Calculated properties

Task: estimate the r2SCAN result for Zr3In (Pm-3n).
Answer: V/N 22.5 A^3/atom
As measured, Zr3In (Pm-3m) has a volume of 22.18 Å³/atom (diffraction).

Task: estimate the PET-OMat-S (machine-learned potential) result for RuTa₃ (Cmcm).
Answer: V/N 17.0 A^3/atom

Task: estimate the PBEsol result for PdTa (P4/nmm).
Answer: heat of formation -0.38 eV/atom

Q: What does r2SCAN give for ordered AlAs₀.₅P₀.₅ (P3̄m1) (2 + 2 superlattice)?
A: The electronic density of states near the Fermi level (within about 0.4 eV) is 0.178 states/eV per atom.

Task: estimate the PBEsol result for SnCo₂Mn₄Si (P4̄m2) (2 + 2 superlattice) (remark: doubtful).
Answer: net magnetic moment μ 0.50 μ_B/atom

Q: What does AM05 give for Ag₂Zn₂FeHf (Imm2) (1 + 1 superlattice)?
A: The theoretical energy band gap is 0.00 eV.

Q: What does PET-OMAD-S (machine-learned potential) give for RuNb₃ (Cmcm)?
A: The heat of formation is -0.18 eV/atom.

Task: estimate the WC result for a two-dimensional crystal of scandium(III) selenide (two layers, turned 180°, Se over a deeper Se).
Answer: IP 6.29 eV

Task: estimate the SevenNet-0 (machine-learned potential) result for WNi2 (Cmcm).
Answer: bulk elastic modulus 280 GPa

Q: What does PBEsol give for Ce₃CaSe₄ (Cmmm)?
A: The heat of formation is -1.82 eV/atom.

Task: estimate the AM05 result for Mo2SiP (Pmc21) (1 + 1 superlattice) (remark: doubtful: the average over energy may be far from the value at the Fermi level itself, and can even change the other way).
Answer: electronic density of states near the Fermi level (within about 0.4 eV) 0.521 states/eV per atom

Q: What does HSE06+BSE give for magnesium metastannate (Cmcm)?
A: The refractive index at λ = 589 nm from the Bethe–Salpeter equation is 2.032.

Q: What does r2SCAN give for Ir₃Ru₃V₂ (R3̄m) (1 + 1 superlattice)?
A: The heat of formation is -0.35 eV/atom.

Task: estimate the r2SCAN result for Pd5Pt5Ru2 (Pmma) (2 + 2 superlattice).
Answer: average bond length from Pd to its 12 closest atoms 2.765 Å

Task: estimate the r2SCAN result for purple plague (AuAl₂).
Answer: heat of formation -0.49 eV/atom
In experiments on AuAl2 (Fm-3m), the formation enthalpy is -30.2 kcal/mol (298 K).

Q: What does MACE-MPA-0 (machine-learned potential) give for CaSrGe₂N₂ (P4mm) (1 + 1 superlattice)?
A: The modulus of rigidity (Hill average) is 32.41 GPa, the VRH Young's modulus is 83.26 GPa, the maximum phonon frequency at Γ (simulation cell) is 723.5 cm⁻¹, the νH is 0.284, the vL (polycrystal) is 4.766 km s⁻¹ and the vt (polycrystal) is 2.616 km s⁻¹.

Q: What does PBEsol give for NbScCN (P6̄m2) (2 + 2 superlattice)?
A: The heat of formation is -1.20 eV/atom.

Task: estimate the BEEF-vdW result for HgIn₄SeS₂ (P2/m).
Answer: theoretical energy band gap 0.00 eV

Task: estimate the OFR2 result for post-perovskite calcium iridate.
Answer: net magnetic moment μ 0.16 μ_B/atom
Measurements on it find a saturation moment per atom of 0.008 μB (polycrystal, 5 K, SQUID magnetometry).

Task: estimate the AM05 result for Zn₂Ru₂Cr (I4/mmm).
Answer: electronic density of states near the Fermi level (within about 0.4 eV) 0.834 states/eV per atom

Task: estimate the OFR2 result for PtV₄ (R3̄m).
Answer: electronic density of states near the Fermi level (within about 0.4 eV) 1.101 states/eV per atom

Q: What does HSE06 give for Ni₄MoV (Pmmm) (1 + 1 superlattice)?
A: The bulk elastic modulus is 247 GPa.

Q: What does PBEsol give for LuCuSi (P63/mmc)?
A: The mass density is 8.711 g/cm^3, the mean nearest-neighbour distance is 2.546 Å, the a is 4.065 Å, the cell parameter along the c axis is 7.104 Å and the average bond length from Lu to its 12 closest atoms is 2.943 Å.
In the lab, it shows a = 4.13, c = 7.04 Å (diffraction).

Q: What does HSE06 give for Pd₂V (Immm)?
A: The electronic density of states near the Fermi level (within about 0.4 eV) is 0.590 states/eV per atom.